[optB88-vdW] GaSbS2 in P2/c: density of states within about 0.4 eV of the Fermi level = 0.135 states/eV per atom
[PET-OMAD-S (machine-learned potential)] MoTaSi in Fmmm: lowest optical phonon at the zone centre (negative if imaginary) = 118.0 cm⁻¹
[PET-OMAD-S (machine-learned potential)] BiAgCa in F-43m: longitudinal speed of sound in a polycrystal = 3.254 km/s, transverse speed of sound in a polycrystal = 1.779 km/s, elastic Debye temperature = 197.1 K [measured: BiAgCa (P63mc): Debye temperature 185 K (single crystal, calorimetric, low-temperature Cp/T fit with T^3 and T^5 terms)]
[PET-MAD-S 1.6+D3(BJ) (machine-learned potential)] MgF2 in Pbcn: mean lattice thermal conductivity at 300 K = 15.81 W/(m K), mean lattice thermal conductivity at 300 K with a single isotope of each element = 16.00 W/(m K) [measured: MgF2 (P42/mnm): thermal conductivity 14.6 W/(m K) (polycrystal, Irtran 1)]